{"formula": "Mg4LaY", "sg": "F-43m, cubic", "xc": "PET-OMAD-S (machine-learned potential)", "volume [Å³ per atom]": 26}
{"formula": "Al2AsSb", "sg": "P3m1", "case": "-1% biaxial strain in the (0001) plane", "xc": "PBEsol", "calculated electronic band gap [eV]": 0.4}
{"formula": "Ti3Ag4", "sg": "I4/mmm, tetragonal", "xc": "HSE06", "average DOS within approximately ±0.2 eV of the Fermi level [states/eV per atom]": 0.353, "spin polarization around the Fermi energy [%]": 0.78, "largest single-site spin moment (m_max) [Bohr magnetons]": 0.859}
{"formula": "SrCa3Ag", "sg": "Pm-3m, cubic", "xc": "LDA+SOC", "calculated electronic band gap [eV]": 0.0}
{"formula": "CoO", "sg": "R3m, rhombohedral", "xc": "TM", "largest single-site spin moment (m_max) [Bohr magnetons]": 2.356, "observed": "CoO (NaCl type): ordered moment 3.8 μB (for Co, low temperature, type 2 structure, moment 11.5 deg from [001], neutron diffraction)"}
{"formula": "PtRh2", "sg": "P-3m1", "xc": "r2SCAN", "volume [Å³ per atom]": 14}
{"formula": "Al2In2PAsSb2", "sg": "Cm", "case": "-1.5% uniaxial strain along [100]", "xc": "MACE-MPA-0 (machine-learned potential)", "strain energy [meV/atom]": 1.526, "σ_uniaxial (tensile > 0) [GPa]": -1.150}
{"formula": "BiSBr", "sg": "P21/m, monoclinic", "xc": "SCAN+rVV10", "volume [Å³ per atom]": 30, "observed": "BiSBr (Pnma): volume 26.00 Å³/atom (diffraction)"}